First-principles data

DFT-PBE predicts that tetragonal zirconium(IV) oxide in P42/nmc, tetragonal (at 2.5 GPa) has a lowest optical phonon at the zone centre (negative if imaginary) of 112.7 cm⁻¹.

PET-OMat-S (machine-learned potential) predicts that monoclinic BaC2Cl2N2S2Sn in Pm, monoclinic (biaxial ε∥ = -0.8%, (001) plane) has a volume of 23.6 Å³/atom.

DFT-HSE06 predicts that orthorhombic MnSeTe3Zn3 in Amm2, orthorhombic has a calculated band gap of 1.92 eV.

DFT-PBE gives α-germanium(II) telluride in R3m, rhombohedral a volume of 27.9 Å³/atom. Measurements on GeTe (Fm-3m) find a volume of 26.81 Å³/atom (diffraction).

PBE0@PBE gives trigonal ordered Cd0.5Hg0.5S in P3m1, trigonal a calculated band gap of 1.86 eV.

DFT-r2SCAN gives monoclinic AlLa2O6Sc in C2/m, monoclinic (biaxial ε∥ = +3%, (100) plane) a lattice constant a of 9.572 Å, a lattice constant b of 5.694 Å, a lattice constant c of 5.745 Å, a density of 5.899 g/cm³, a mean distance to the nearest neighbour of 2.048 Å and a shortest distance from La to its first shell of neighbours of 2.428 Å.

DFT-PBEsol gives cubic potassium bromide in Pm-3m, cubic a mean electronic relative permittivity of 2.977, a long-wavelength refractive index (mean over directions) of 1.726 and a birefringence (extraordinary less ordinary index) of 0.000. Experimentally, KBr (Fm-3m) has a refractive index of 1.52 (at 10000 nm). Experimentally, KBr (rock-salt, Fm-3m) has an electronic permittivity of 2.33 (square of optical refractive index).

PBE+U predicts that tetragonal Pd2PrSb2 in I4/mmm, tetragonal (at the lattice parameters of PrNi2Sb2) has a density of states within about 0.2 eV of the Fermi level of 0.929 states/eV per atom, a spin polarisation near the Fermi level of 66.93 % and a largest spin moment on one atom of 2.301 μB.

DFT-r2SCAN gives cubic CuNi3 in Pm-3m, cubic (at 4 GPa) a mean Fermi velocity of 3.569 10⁵ m/s and a largest spin moment on one atom of 0.605 μB.

MACE-MPA-0 (machine-learned potential) gives tetragonal O6Pb2SiTi in P4/mmm, tetragonal (at 5 GPa) a volume of 11.3 Å³/atom.

DFT-PBE gives Y4MnCuTi2O12 in P-1 (-3% biaxial strain in the (001) plane) a volume of 11.4 Å³/atom.

DFT-r2SCAN predicts that 3R-CuO2Rh has an electron effective mass of 0.56 m_e.